Computed values

Calculations on orthorhombic VMg3O4 (Cmmm, orthorhombic) with HSE06 yield a highest magnetic moment on any atom of 2.20 μ_B, a magnetic polarization J of 0.00 T and an energy of the lowest non-ferromagnetic order relative to the ferromagnetic state of -145 meV per magnetic atom.
With r²SCAN, we obtain for cubic CrRbCl3 (Pm-3m, cubic) a highest magnetic moment on any atom of 3.54 μ_B, a magnetic polarization J of 0.38 T, a magnitude of the spin polarisation P at the Fermi energy of 100 % and an energy of the lowest non-ferromagnetic order relative to the ferromagnetic state of 47 meV per magnetic atom.
Calculations on orthorhombic FeRe2B2 (Immm, orthorhombic) with r²SCAN yield a highest magnetic moment on any atom of 1.62 μ_B, a magnetic polarization J of 0.35 T, a magnitude of the spin polarisation P at the Fermi energy of 19 % and an energy of the lowest non-ferromagnetic order relative to the ferromagnetic state of 16.9 meV per magnetic atom.
With r²SCAN, we obtain for KCo2S2 (I4/mmm) (remark: the magnetic order is undecided) a highest magnetic moment on any atom of 2.20 μ_B, a magnetic polarization J of 0.00 T, a magnitude of the spin polarisation P at the Fermi energy of 0.0 % and an energy of the lowest non-ferromagnetic order relative to the ferromagnetic state of -1 meV per magnetic atom.
With r²SCAN+rVV10, we obtain for Ba2Mn3As3F (P4/mmm) a highest magnetic moment on any atom of 3.93 μ_B and a magnetic polarization J of 0.00 T.
With r²SCAN, we obtain for tetragonal NiKO2 (P41212, tetragonal) a highest magnetic moment on any atom of 1.64 μ_B, a magnetic polarization J of 0.00 T and an energy of the lowest non-ferromagnetic order relative to the ferromagnetic state of -232 meV per magnetic atom.
With r²SCAN, we obtain for tetragonal Ag2Ra5O9 (I4/mmm, tetragonal) (remark: the magnetic order is undecided) a highest magnetic moment on any atom of 0.07 μ_B, a magnetic polarization J of 0.00 T, a magnitude of the spin polarisation P at the Fermi energy of 27 % and an energy of the lowest non-ferromagnetic order relative to the ferromagnetic state of 1 meV per magnetic atom.
With r²SCAN, we obtain for monoclinic MoNaF4 (P2/c, monoclinic) a highest magnetic moment on any atom of 1.62 μ_B, a magnetic polarization J of 0.00 T and an energy of the lowest non-ferromagnetic order relative to the ferromagnetic state of -4 meV per magnetic atom.
With r²SCAN+U, we obtain for Mn2FeMoO6 (P1) a highest magnetic moment on any atom of 4.09 μ_B, a magnetic polarization J of 0.42 T and an energy of the lowest non-ferromagnetic order relative to the ferromagnetic state of -108 meV per magnetic atom. As measured, Mn2FeMoO6 (R3) has an ordered moment of 3.8 μB (for Mn, 10 K, powder neutron diffraction).
Calculations on monoclinic chromium(IV) oxide (CrO2) (C2/m, monoclinic) with r²SCAN+U yield a highest magnetic moment on any atom of 1.99 μ_B, a magnetic polarization J of 0.78 T, a magnitude of the spin polarisation P at the Fermi energy of 100 % and an energy of the lowest non-ferromagnetic order relative to the ferromagnetic state of 35 meV per magnetic atom. Experiment gives CrO2 (rutile, P42/mnm) a saturation magnetisation of 0.647 T (293 K).
With r²SCAN+U, we obtain for rhombohedral MoFeO3 (R3c, rhombohedral) (remark: the magnetic order is undecided) a highest magnetic moment on any atom of 3.86 μ_B, a magnetic polarization J of 0.00 T and an energy of the lowest non-ferromagnetic order relative to the ferromagnetic state of -203 meV per magnetic atom.
With PBE, we obtain for tetragonal MnLaN2 (I-42d, tetragonal) a highest magnetic moment on any atom of 2.21 μ_B, a magnetic polarization J of 0.00 T, a magnitude of the spin polarisation P at the Fermi energy of 0.0 % and an energy of the lowest non-ferromagnetic order relative to the ferromagnetic state of -162 meV per magnetic atom.
Calculations on monoclinic Cr2O2F3 (C2/c, monoclinic) with r²SCAN+U (remark: the magnetic order is undecided) yield a highest magnetic moment on any atom of 2.14 μ_B, a magnetic polarization J of 0.81 T, a magnitude of the spin polarisation P at the Fermi energy of 100 % and an energy of the lowest non-ferromagnetic order relative to the ferromagnetic state of 0.0 meV per magnetic atom.
Calculations on wurtz-kesterite FeAg2SiS4 with r²SCAN yield a highest magnetic moment on any atom of 3.26 μ_B, a magnetic polarization J of 0.00 T and an energy of the lowest non-ferromagnetic order relative to the ferromagnetic state of -6 meV per magnetic atom.
Calculations on monoclinic Ta4Cr2O13 (C2/m, monoclinic) with r²SCAN+U yield a highest magnetic moment on any atom of 2.37 μ_B, a magnetic polarization J of 0.00 T and an energy of the lowest non-ferromagnetic order relative to the ferromagnetic state of -1 meV per magnetic atom.
Calculations on rhombohedral Mn3Ni2Li3O8 (R-3, rhombohedral) with r²SCAN+rVV10 yield a highest magnetic moment on any atom of 3.25 μ_B, a magnetic polarization J of 0.33 T and an energy of the lowest non-ferromagnetic order relative to the ferromagnetic state of -93.9 meV per magnetic atom.
With r²SCAN, we obtain for Ba3Fe2TiO9 (P3m1) (remark: the magnetic order is undecided) a highest magnetic moment on any atom of 3.65 μ_B, a magnetic polarization J of 0.50 T and an energy of the lowest non-ferromagnetic order relative to the ferromagnetic state of 0.9 meV per magnetic atom.
With r²SCAN+U, we obtain for tetragonal FeCoBi2O6 (I4mm, tetragonal) a highest magnetic moment on any atom of 3.70 μ_B, a magnetic polarization J of 0.00 T and an energy of the lowest non-ferromagnetic order relative to the ferromagnetic state of -142 meV per magnetic atom.
With r²SCAN+U, we obtain for tetragonal Co2AsO4Cl (I41/amd, tetragonal) a highest magnetic moment on any atom of 2.59 μ_B, a magnetic polarization J of 0.00 T and an energy of the lowest non-ferromagnetic order relative to the ferromagnetic state of -20 meV per magnetic atom.
Calculations on orthorhombic CoRb2Se2 (Ibam, orthorhombic) with r²SCAN yield a highest magnetic moment on any atom of 2.32 μ_B, a magnetic polarization J of 0.00 T and an energy of the lowest non-ferromagnetic order relative to the ferromagnetic state of -95 meV per magnetic atom.
With r²SCAN+U+rVV10, we obtain for monoclinic MnBr2·2H2O (C2/m, monoclinic) a highest magnetic moment on any atom of 4.20 μ_B, a magnetic polarization J of 0.00 T and an energy of the lowest non-ferromagnetic order relative to the ferromagnetic state of -3 meV per magnetic atom.
With r²SCAN+rVV10, we obtain for orthorhombic VNaBr3 (Cmcm, orthorhombic) a highest magnetic moment on any atom of 2.47 μ_B, a magnetic polarization J of 0.00 T and an energy of the lowest non-ferromagnetic order relative to the ferromagnetic state of -135.7 meV per magnetic atom.
With HSE06, we obtain for CuNiO2 (C2/m) a highest magnetic moment on any atom of 1.68 μ_B and a magnetic polarization J of 0.00 T.
Calculations on trigonal FeCa2F6 (P-3m1, trigonal) with r²SCAN yield a highest magnetic moment on any atom of 3.53 μ_B and a magnetic polarization J of 0.00 T.